First-principles data

| Formula | Space group | System | Functional | Calculated smallest direct gap [eV] | lab value |
|---|---|---|---|---|---|
| TlAlPAs | #156 | - | optB88-vdW | 0.156 | - |
| HgZn2S2Se(100) | #44 | thickness t = 5.9 Å | HSE06@PBE | 2.651 | - |
| SnZnS2 | #160 | sheet, 2-layer stack | PBE0@PBE | 2.759 | - |
| Ga3P2As(010) | #8 | thickness t = 17.5 Å | PBE0@PBE | 2.748 | - |
| InGa5P3As3(10-10) | #157 | thickness t = 6.0 Å | PBE | 1.393 | - |
| GeSiO4 | #31 | - | r2SCAN | 3.667 | - |
| zinc-blende cadmium telluride(110) | - | thickness t = 13.8 Å | PW91 | 1.239 | bulk CdTe (β, F-43m): band gap = 1.44 eV (300 K) |
| orthorhombic germanium monosulfide | #62 | - | HSE06@PBE | 1.808 | smallest direct gap = 1.6 eV (single crystal, room-temperature absorption) |
| In2Ga2AlAs5 | Cm | (010) surface, 8.2 Å film | HSE06@PBE | 1.859 | - |
| Sn2GeSe6 | #162 | sheet, 2-layer stack | PBEsol+D3(BJ) | 0.431 | - |
| In5NP2As2 | R3m | (11-20) surface, 8.3 Å film | PBE | 0.716 | - |
| lithium calcium silicate (Li2CaSiO4) | #121 | (100) surface, thickness t = 7.5 Å | BLYP+D3(BJ) | 3.764 | - |
| InAlPAs(11-20) | #160 | thickness t = 4.1 Å | HSE06@PBE | 2.719 | - |
| SnGeTe2 | Cm | (010) surface, 6.5 Å film | HSE06 | 0.784 | - |
| indium monotelluride (InTe) | #160 | sheet, 2-layer stack | HSE06 | 1.684 | InTe (P63/mmc): band gap = 2.1 eV (film, 1 layer, scanning tunnelling spectroscopy) |
| Hf3ZrS4Se4 | P3m1 | - | HSE06@PBE | 1.449 | - |
| Ga5As4Sb(100) | #44 | thickness t = 6.1 Å | PBE0@PBE | 1.544 | - |
| In5N2P3 | Imm2 | (100) surface, 5.8 Å film | PBE | 0.877 | - |
| B2NP | #156 | - | HSE06@PBE | 1.827 | - |
| cesium tin(IV) iodide double perovskite | - | - | HSE06@PBE | 0.964 | - |
| LiAgTe | F-43m | (110) surface, 4.6 Å film | PBE+D3(BJ) | 1.484 | - |
| CdSnCl4 | C2/m | sheet, 2 layers | HSE06@PBE | 4.237 | - |
| cubic diamond (carbon) | - | (111) surface, 4.1-Å-thick slab passivated with hydrogen | HSE03 | 3.677 | bulk C (diamond, Fd-3m): smallest direct gap = 7.3 eV (298 K) |
| Cd4SSe3(010) | #8 | thickness t = 8.5 Å | revPBE+D3(BJ) | 1.812 | - |
| ZnSnO3 | C2/m | - | HSE06@PBE | 2.395 | ZnSnO3 (R-3): optical gap = 3.7 eV (at an unstated temperature, by optical absorption) |
| HfSiC2(11-20) | #186 | thickness t = 5.0 Å | HSE06@PBE | 0.916 | - |
| chalcopyrite Ga2PAs(110) | - | thickness t = 9.8 Å | r2SCAN | 1.465 | GaP0.5As0.5 (alloy, F-43m): smallest direct gap = 2.04 eV (polycrystal, 1e+17 carriers per cm³, 300 K, electroreflectance) |
| KInS2(11-20) | #166 | thickness t = 3.9 Å | HSE06@PBE | 3.746 | - |
| zirconium nitride chloride (ZrNCl) | #166 | sheet, 2-layer stack | r²SCAN+rVV10 | 2.450 | bulk ZrNCl (R-3m): smallest direct gap = 3.4 eV (at an unstated temperature, by optical absorption) |
| alpha-bismuth(11-20) | - | thickness t = 6.9 Å | PBE | 0.418 | bulk Bi (R-3m): smallest direct gap = 0.01 eV (0 K, L-point gap of a semimetal, indirect band overlap) |
| SnO | Pbcm | sheet, 2 layers | HSE06@PBE | 2.769 | bulk SnO (P4/nmm): smallest direct gap = 2.27 eV |
| Mo2S3Se | #11 | sheet, layer number N = 1 | r2SCAN | 1.743 | - |